* Ge2SSe in P2_1/m, freestanding sheet, number of layers: 1: rev-vdW-DF2 ionisation energy 4.80 eV [measured: Ge2SSe (alloy, Pnma): ionisation energy = 5.6 eV (XPS)]
* Cs4ZnHgCl8 in Pm: DFT (PBEsol) cell volume per atom 33.9 Å^3/atom
* Sn2W(0001) surface in P6_222, slab thickness = 15.0 Å: DFT (PBE) mean nearest-neighbour distance 2.815 Å, separation of the film's two opposite outermost atomic planes 12.88 Å, minimum nearest-neighbour distance 2.683 Å
* CaH4CdO4 in P2/m: r2SCAN+D4 calculated E_g^dir 3.308 eV
* ZrHf2S6, freestanding sheet: HSE06@PBE E_vac − E_CBM 4.79 eV
* face-centered cubic Au(110) surface, slab thickness = 17.2 Å: PET-OMAD-S (machine-learned potential) γ_surf 1.22 J/m2 [measured: Au (fcc, Fm-3m): mean surface energy = 1.4 J/m²]
* CoI2 in P-3m1, freestanding sheet, number of layers: 1: rev-vdW-DF2 net spin moment 0.33 μB per atom
* Cd2SnO4, (010) film, about 10 Å thick, with Mg for the outermost Cd: hybrid DFT (HSE06) ionisation energy 7.64 eV
* CoNiAsP in Pmm2: DFT (LDA) (remark: doubtful: the cell and its end members may not have kept one structure) mixing energy relative to CoNiAs2 and CoNiP2 in the Pmma structure 18.17 meV/atom
* VZrP in Pnma, neutral vanadium vacancy, 24-atom supercell, referenced to the pure elements: DFT (PBEsol) formation energy 2.12 eV
* InSe, freestanding sheet: DFT (PBE) calculated widest DOS gap near the Fermi level E_F 1.444 eV, calculated E_LUMO − E_HOMO 1.444 eV
* CaCl2 in R-3m, freestanding sheet, 5-layer: HSE06@PBE E_vac − E_CBM 1.84 eV
* BiCuOTe in P4/nmm, fluorine replacing oxygen, 1-in-8 replacement: SevenNet-0 (machine-learned potential) substitutional energy -0.13 eV
* Al2GaInAs2Sb2 in Fmm2: DFT (PBE) cell volume per atom 28.2 Å^3/atom
* MoAs2(100) surface in I4/mmm, slab thickness = 6.7 Å: RPBE (remark: doubtful: it includes the strain energy of another functional's geometry) γ_surf 0.48 J/m2
* AlGa3O6 in R3: PBEsol+D3(BJ) (remark: doubtful: it includes the strain energy of another functional's geometry) formation energy -2.28 eV/atom